Computed values

Task: estimate the PET-OMAD-S (machine-learned potential) result for cubic perovskite strontium titanium oxide (+1.5% biaxial strain in the (111) plane, other dimensions held).
Answer: elastic strain energy 6.770 meV atom⁻¹ and average in-plane stress (tensile positive) 5.939 GPa

Task: estimate the vdW-DF2 result for WVO$_4$ (Cmmm) (spins ferromagnetic).
Answer: E$_f$ -2.5 eV per atom

Q: What does PET-OMat-S (machine-learned potential) give for ordered Ge$_{1.5}$Si$_{1.5}$N$_4$ (C2)?
A: The lowest zone-center optical phonon frequency (negative if imaginary) is 180.8 cm-1.

Task: estimate the DFT (LDA) result for PbOS (P4/nmm) (remark: without LO-TO splitting).
Answer: highest Γ-point phonon frequency 536 cm-1

Q: What does DFT-PBE give for Ru$_3$MnO$_8$ (C2/m) (+1.5% biaxial strain in the (001) plane)?
A: The lattice parameter along the a axis is 9.160 Å, the unit-cell parameter b is 6.188 Å, the unit cell dimension c is 4.419 Å, the ρ$_{calc}$ is 6.445 g/cc, the ⟨d$_{NN}$⟩ is 1.938 Å and the minimum first-shell distance around O is 1.927 Å.

Q: What does DFT (r2SCAN) give for NiO (nickel monoxide) (F$\bar{4}$3m) (remark: doubtful)?
A: The V/N is 11 Å3/atom.
Measurements on NiO (Fm-3m) find a volume of 9.08 Å³/atom (diffraction).

Task: estimate the DFT-PBEsol result for antiperovskite Fe$_3$ZnC.
Answer: ρ$_{calc}$ 7.779 g/cc, ⟨d$_{NN}$⟩ 2.024 Å, lattice parameter along the a axis 3.739 Å and mean Zn-site bond distance (CN = 12) 2.644 Å

Q: What does optB86b-vdW give for MnPd (Pm$\bar{3}$m) (remark: not the ground state)?
A: The D(E) averaged from about 0.2 eV below to about 0.2 eV above E$_F$ is 0.567 states/eV per atom, the ⟨v$_F$⟩ is 5.916 10⁵ m/s and the maximum local spin moment is 3.901 Bohr magnetons.
Experimentally, MnPd (CuAuI type, P4/mmm) has an ordered moment of 4.4 μB (for Mn, 298 K, neutron diffraction).

Task: estimate the DFT-PBEsol result for Zr3TeSe3S2 (R3).
Answer: ρ$_{calc}$ 5.133 g/cc, ⟨d$_{NN}$⟩ 2.624 Å, lattice parameter along the a axis 6.450 Å, unit cell dimension c 18.92 Å and mean Zr-site bond distance (CN = 6) 2.670 Å

Task: estimate the DFT-PBEsol result for ordered W$_{0.25}$Mo$_{0.75}$O$_3$ (Pm).
Answer: hole effective mass (harmonic mean over directions) 1.717 m₀

Task: estimate the MACE-MPA-0 (machine-learned potential) result for cubic calcium zirconium trioxide.
Answer: V/N 14 Å3/atom
Experiment gives it a volume of 12.99 Å³/atom (diffraction).

Task: estimate the MACE-MPA-0 (machine-learned potential) result for defect chalcopyrite HgAl$_2$Se$_4$ (+3% biaxial strain in the (110) plane, other dimensions held).
Answer: elastic strain energy 12.67 meV atom⁻¹ and average in-plane stress (tensile positive) 2.361 GPa